Computed values

crystal  space group  measured  theory  remark  result
sigma-phase Ta2Al  -  formation enthalpy = -34.2 kJ/mol (298 K, Knudsen effusion mass spectrometry)  optB88-vdW//rev-vdW-DF2  -  E_f -0.23 eV per atom
β-ditantalum hydride  -  Ta2H (phase not stated): formation enthalpy = -32.6 kJ/mol (single crystal, 298 K)  optB88-vdW//rev-vdW-DF2  not checked against measurements  E_f -0.14 eV per atom
tantalum hemicarbide  P-3m1  -  PBEsol on r2SCAN geometries  -  E_f (against diamond) -0.67 eV per atom
cubic titanium tetrabromide  -  -  optB88-vdW//rev-vdW-DF2  not checked against measurements  E_f (from solid Ti and Br₂ gas) -1.53 eV per atom
A15 triniobium aluminide  Pm-3n  formation enthalpy = -77 kJ/mol (powder, 298 K, Knudsen effusion vapour pressure)  RPBE//rev-vdW-DF2  -  E_f -0.19 eV per atom
Ti2AlN (titanium aluminum nitride)  P63/mmc  -  PBEsol on r2SCAN geometries  -  E_f -1.29 eV per atom
ε-titanium hydride  -  formation enthalpy = -144.3 kJ/mol (298.15 K)  rev-vdW-DF2  not checked against measurements  E_f -0.52 eV per atom
Mo8O23  P2/c  formation enthalpy = -1.9471 eV/atom (298 K)  r2SCAN+rVV10//rev-vdW-DF2  not checked against measurements  E_f -2.11 eV per atom